Calculated properties

| Compound | Space group | Case | Theory | Remark | Result | lab value |
|---|---|---|---|---|---|---|
| PdNi3Si4 | Pm | Fe substituting for Ni (site 3 of 3), 1 in 12 | DFT (r2SCAN) | - | mean density of states in a window of roughly ±0.4 eV centred on EF 0.274 states/eV per atom | - |
| orthorhombic SnGeO4 | Cmmm | point defect H_i (q = 0), 24-atom cell, from the pure elements | RPBE | doubtful: it includes the strain energy of another functional's geometry | defect formation energy 0.54 eV | - |
| rhombohedral La3FeO6 | R3 | point defect N_O (next to 1 Fe), 16.7% N | PBEsol+U | - | net spin magnetic moment per cell 4 μ_B; largest local spin magnetic moment μ_spin 3.651 μ_B | - |
| Ag2Ni3Sn2 | C2/m | (001) surface, 15.2 Å film | DFT (r2SCAN) | - | workfunction 4.27 eV | - |
| Pt | Fm-3m | (110) surface, 5.6 Å film | DFT (r2SCAN) | - | mean density of states in a window of roughly ±0.2 eV centred on EF 1.813 states/eV per atom | - |
| monoclinic RuRhO4 | P21/c | point defect As_O (next to 2 Rh and 1 Ru), 12.5% As | rSCAN | - | mean density of states in a window of roughly ±0.4 eV centred on EF 0.470 states/eV per atom | - |
| cubic Cs3RbH4 | Pm-3m | - | optB88-vdW | - | volume per atom 30.8 A^3/atom | - |
| (11-20)-oriented rhombohedral CaZnO2 surface | R-3m | 8.0 Å film | DFT-PBEsol | - | specific surface energy 1.33 J/m2 | - |
| (11-20)-oriented hexagonal HfTaN2 surface | P-6m2 | 7.5 Å film | DFT (LDA) | - | workfunction 3.86 eV | - |
| (110)-oriented tetragonal Li4SrN2 surface | I41/amd | 4.0 Å film | WC | - | specific surface energy 1.61 J/m2 | - |
| rhombohedral Ge2Si3C5 | R3m | point defect V_Si (q = 0) (site 1 of 3), 40-atom cell | DFT (r2SCAN) | doubtful | net spin magnetic moment per cell 0.374 μ_B; largest local spin magnetic moment μ_spin 0.222 μ_B | - |
| α-Cs3Sb2Cl9 | P321 | - | DFT-PBEsol | - | calculated largest eigenvalue gap in the neighborhood of the Fermi level 2.143 eV; calculated energy gap between occupied and unoccupied states 2.143 eV | optical gap 2.96 eV (powder, diffuse reflectance) |
| orthorhombic PbAl2S4 | Cccm | point defect Ga_Al, 1 in 8 | rSCAN | - | calculated largest eigenvalue gap in the neighborhood of the Fermi level 3.085 eV; calculated energy gap between occupied and unoccupied states 3.085 eV | - |
| cubic BAs | F-43m | (110) surface, 6.8 Å film | PBE0@PBE | - | calculated lowest direct bandgap 3.099 eV | bulk BAs (F-43m): smallest direct gap 4.12 eV (298 K, ellipsometry) |
| trigonal TiGeCSi | P3m1 | - | DFT-PBEsol | - | mean density of states in a window of roughly ±0.4 eV centred on EF 0.162 states/eV per atom | - |
| (100)-oriented orthorhombic titanium orthosilicate surface | Cmmm | 15.7 Å film | DFT (LDA) | - | calculated lowest direct bandgap 0.836 eV | - |
| (110)-oriented CsCl-type cesium hydride surface | - | 21.8 Å film | hybrid DFT (HSE06) | - | electron affinity (EA) 0.79 eV | - |
| (100)-oriented orthorhombic HInO2 surface | Pmn21 | 8.2 Å film | DFT-PBEsol | - | specific surface energy 1.32 J/m2 | - |
| rhombohedral Y2InGaO6 | R3 | - | DFT-PBEsol | - | electron effective mass m* 0.34 m_0 | - |
| (11-20)-oriented rhombohedral ScZnAlO4 surface | R3m | 4.8 Å film | DFT-PBE | doubtful: it includes the strain energy of another functional's geometry | specific surface energy 1.42 J/m2 | - |
| rock salt magnesium oxide | - | - | r2SCAN+rVV10 | - | volume per atom 9.2 A^3/atom | volume 9.34 Å³/atom (300 K, diffraction) |
| B2 TiRu | - | point defect V_Ru (q = 0), 32-atom cell | DFT (r2SCAN) | - | average outward breathing displacement of the defect's nearest neighbours -0.063 Å; greatest distance moved by any host atom 0.063 Å | - |
| SrPbHfTiO6 | I-4 | - | DFT (LDA) | doubtful | orientationally averaged effective hole mass (harmonic average) 1.272 m_0 | - |
| hcp Ru | P63/mmc | (11-20) surface, 5.4 Å film | DFT-PBEsol | - | workfunction 4.34 eV | Ru (P63/mmc): work function 4.5 eV |